Simulation summary

Calculations on ZB GaAs with r2SCANh yield a calculated bandgap of 1.49 eV. Experimentally, it has a band gap of 1.43 eV (zincblende).

With HSE06, we obtain for Dy2S3 in Pnma (on the r2SCAN structure) (remark: 4f levels left out) a calculated bandgap of 1.46 eV. Experiment gives it a band gap of 1.77 eV (orthorhombic).

With HSE06, we obtain for Nb3Se5Cl7 in P21/m (on the r2SCAN+rVV10 structure) (remark: it relaxed far from the starting structure) a calculated direct band gap of 2.04 eV. In the lab, Nb3Se5Cl7 (P21/m) shows a band gap of 1.49 eV (monoclinic, 300 K).

With rVV10, we obtain for Cr₂CdSe₄ spinel a formation energy from the elements of -0.50 eV atom⁻¹.

Calculations on Pt₃Ta in P2₁/m with PBE+D3 yield a formation energy from the elements of -0.73 eV atom⁻¹.

With HSE06+D3, we obtain for PbMg₂ in Fm3̄m a cell volume per atom of 25.0 Å³ per atom. Measurements on it find a volume of 26.38 Å³/atom (293 K, diffraction).

Calculations on Mo2S3 in P21/m with revTPSS yield a m_spin(Mo) of 0.00 μB.

Calculations on KF in Fm3̄m (at the r²SCAN equilibrium geometry) with QSGW with the vertex yield a calculated bandgap of 11.92 eV. As measured, it has a band gap of 10.7 eV (rocksalt).

With RPBE, we obtain for SbF₃ in Ama2 a formation energy from the elements of -2.27 eV atom⁻¹. As measured, it has a formation enthalpy of -915.5 kJ/mol (orthorhombic, 298 K).

Calculations on Cu₂Y in Imma with PBE+D3 yield a formation energy from the elements of -0.23 eV atom⁻¹.

Calculations on BiPbO₂Cl in Cmcm with r2SCAN+D4 yield a cell volume per atom of 19.4 Å³ per atom. Measurements on it find a volume of 19.49 Å³/atom (diffraction).

Calculations on 3R-GaAgO₂ with BLYP yield a single-crystal elastic constant C33 of 349 GPa, a single-crystal elastic constant C44 of 21.0 GPa and a single-crystal elastic constant C66 of 60.9 GPa.